DFT results

Task: estimate the DFT-r2SCAN result for Al3In2CuSc3 (P-62m).
Answer: density 4.888 g/cm³, mean distance to the nearest neighbour 2.691 Å, lattice constant a 6.967 Å, lattice constant c 4.113 Å and mean distance from the Cu site to its 9 nearest neighbours 2.655 Å

Q: What does DFT-r2SCAN give for TiGaAl2 (I4/mmm)?
A: The density is 4.561 g/cm³, the mean distance to the nearest neighbour is 2.682 Å, the lattice constant a is 3.792 Å, the lattice constant c is 8.685 Å and the mean distance from the Ti site to its 12 nearest neighbours is 2.816 Å.

Q: What does DFT-r2SCAN give for HgZn4S5 (R3m)?
A: The density is 4.987 g/cm³, the mean distance to the nearest neighbour is 2.347 Å, the lattice constant a is 3.868 Å, the lattice constant c is 47.99 Å and the mean distance from the Zn site to its 4 nearest neighbours is 2.349 Å.

Q: What does r²SCAN+D3(BJ) give for platinum disulfide (P6_3mc)?
A: The density is 7.491 g/cm³, the mean distance to the nearest neighbour is 2.385 Å, the lattice constant a is 3.537 Å, the lattice constant c is 10.61 Å and the mean distance from Pt to its 6 nearest neighbours is 2.385 Å.
Experiment gives PtS2 (hexagonal, P-3m1) a density of 7.85 g/cm³ (298 K).

Task: estimate the DFT-r2SCAN result for Ca3SrO4 (Pm-3m) (+1% (001) biaxial strain).
Answer: density 3.778 g/cm³, mean distance to the nearest neighbour 2.438 Å, shortest distance from Sr to its first shell of neighbours 2.438 Å, longest distance from Sr to its first shell of neighbours 2.475 Å and strain normal to the (001) plane -0.512 %

Task: estimate the DFT-r2SCAN result for SrMg3S4 (P4/mmm).
Answer: density 2.919 g/cm³, mean distance to the nearest neighbour 2.571 Å, lattice constant a 3.915 Å, lattice constant c 10.72 Å and mean distance from the Mg site to its 6 nearest neighbours 2.717 Å

Task: estimate the DFT-r2SCAN result for Al3InSi2S2 (C2).
Answer: density 2.862 g/cm³, mean distance to the nearest neighbour 2.424 Å, lattice constant a 12.76 Å, lattice constant b 5.597 Å, lattice constant c 5.699 Å and β of the conventional cell 115.7 °

Q: What does DFT-r2SCAN give for zircon-type yttrium arsenate (I4_1/amd)?
A: The density is 4.792 g/cm³, the mean distance to the nearest neighbour is 1.796 Å, the lattice constant a is 7.071 Å, the lattice constant c is 6.316 Å and the mean distance from As to its 4 nearest neighbours is 1.695 Å.
When YAsO4 (I41/amd) is measured, the density is 4.866 g/cm³ (chernovite, single crystal, calculated from X-ray cell) and a = 7.046, c = 6.289 Å (single crystal, single-crystal X-ray diffraction).